formula	symmetry	system	method	remark	result	measured
Tl2HSBr	P4mm	on the lattice of Tl2HSI	DFT-LDA	-	frequency of the lowest Γ-point optical mode (negative values denote imaginary frequencies) -179.4 1/cm	-
TiHfAu	P-3m1, No. 164	-	vdW-DF-cx	-	atomic volume 17.7 Å3/atom	-
PtPdAgIn	Pmmm, No. 47	-	HSEsol	-	density of states within about 0.2 eV of the Fermi energy 0.175 states/eV per atom; mean magnitude of the group velocity on the Fermi surface 7.128 10⁵ m/s	-
TlBiS2	R3m, No. 160	-	DFT (PBEsol)	-	frequency of the lowest Γ-point optical mode (negative values denote imaginary frequencies) 41.00 1/cm; lattice thermal conductivity (κ_xx + κ_yy + κ_zz)/3 at 300 K 1.012 W m-1 K-1; κ_L (⊥ c, 300 K) 1.173 W m-1 K-1; κ_ph ∥ c at 300 K 0.690 W m-1 K-1; isotopically pure lattice thermal conductivity κ_pure at 300 K, averaged over x, y and z 1.013 W m-1 K-1	TlBiS2 (R-3m): thermal conductivity 0.875 W/(m K) (300 K)
Sr2Ag3Al	Cm, No. 8	on the lattice of Sr2Zn3Al	DFT (PBEsol)	-	room-temperature resistivity 34.9 uOhm cm	-
SrNiF6	R-3	on the lattice of CaNiF6	DFT (PBEsol)	-	mean distance to the closest neighbouring atom 1.864 angstrom; average Sr-site bond length (6 nearest neighbors) 2.463 angstrom	-
MgSiAsP	I212121, No. 24	-	DFT (PBEsol)	-	directionally averaged hole effective mass (harmonic mean) 0.281 m_0; polycrystalline shear modulus in the Voigt-Reuss-Hill approximation 29.33 GPa; E_VRH 76.96 GPa; ν_VRH 0.312; longitudinal sound speed in the polycrystalline material 5.989 km/s	-
Ge2O3	P21/c	-	DFT (PBEsol)	-	directionally averaged hole effective mass (harmonic mean) 1.956 m_0; polycrystalline shear modulus in the Voigt-Reuss-Hill approximation 73.75 GPa; E_VRH 185.4 GPa; ν_VRH 0.257; longitudinal sound speed in the polycrystalline material 6.186 km/s	-
Al3As2N	Cmc21, No. 36	-	DFT (PBEsol)	-	formation energy from the elements -0.66 eV per atom	-
SiN2	Pa-3	+1.2% biaxial strain in the (001) plane	r2SCAN meta-GGA	-	crystal density 4.175 g/cm^3; mean distance to the closest neighbouring atom 1.614 angstrom; shortest bond length from N to its first coordination sphere 1.478 angstrom; longest N–neighbour distance in the first coordination sphere 1.478 angstrom; lattice strain perpendicular to the (001) planes -0.427 %	-
BaRh2Cd	R-3m, No. 166	-	HSE06 hybrid DFT	-	atomic volume 25.4 Å3/atom	-
LaCuAl2Ga	I4mm	-1.5% biaxial strain in the (001) plane	HSE06 hybrid DFT	without LO-TO splitting	highest phonon wavenumber at q = 0 (without LO–TO splitting) 285 1/cm	-
KIrSe2	R3m, No. 160	-	RPA@r2SCAN	-	formation energy from the elements -0.75 eV per atom	-
AgZr6Al	P4/mmm, No. 123	on the lattice of MgZr6Al	r2SCAN meta-GGA	-	phonon-limited in-plane resistivity ρ_ab at 300 K 87.72 uOhm cm; phonon-limited electrical resistivity ρ_c at 300 K 105.3 uOhm cm; λ_e-ph 0.675; electron MFP at 300 K 2.239 nm	-
TaCrC	P3m1, No. 156	-	DFT (PBEsol)	-	bulk elastic modulus 258 GPa	-
cubic CaSiO3 perovskite	Pm-3m, No. 221	-	DFT (PBEsol)	-	calculated band gap 3.86 eV	-
HfCuAl2	P4/mmm, No. 123	-	HSE06 hybrid DFT	-	elastic stiffness coefficient c13 72.27 GPa; elastic stiffness coefficient c33 200.5 GPa; elastic stiffness coefficient c44 95.05 GPa; ν_VRH 0.227; longitudinal sound speed in the polycrystalline material 5.394 km/s; transverse wave speed c_T in a polycrystalline solid 3.207 km/s	-
ordered Ba3Mg0.5Zn0.5S4	R32, No. 155	-	r2SCAN meta-GGA	-	directionally averaged hole effective mass (harmonic mean) 0.755 m_0	-
KZn2BO3Cl2	R32, No. 155	-0.75% biaxial strain in the (0001) plane	PBE0	-	frequency of the lowest Γ-point optical mode (negative values denote imaginary frequencies) 45.00 1/cm	-
RuGa2	P4/mmm	-	PET-OMat-S (machine-learned potential)	-	atomic volume 17.2 Å3/atom	-
KScMnCl6	P312	-	TASK	-	maximum atom-resolved spin moment 4.638 Bohr magnetons	-
MgYAuGa	F-43m	-	DFT (PBEsol)	-	polycrystalline shear modulus in the Voigt-Reuss-Hill approximation 29.27 GPa; E_VRH 78.41 GPa; elastic stiffness coefficient c11 105.3 GPa; elastic stiffness coefficient c12 69.36 GPa; elastic stiffness coefficient c44 40.56 GPa; ν_VRH 0.339	-
ordered TaW0.5Mo0.5	Fm-3m, No. 225	-	r2SCAN meta-GGA	doubtful	density of states within about 0.2 eV of the Fermi energy 0.729 states/eV per atom; mean magnitude of the group velocity on the Fermi surface 6.630 10⁵ m/s	-
K3NbS4	I-43m, No. 217	-	r2SCAN+rVV10	-	effective mass of electrons 1.06 m_0	-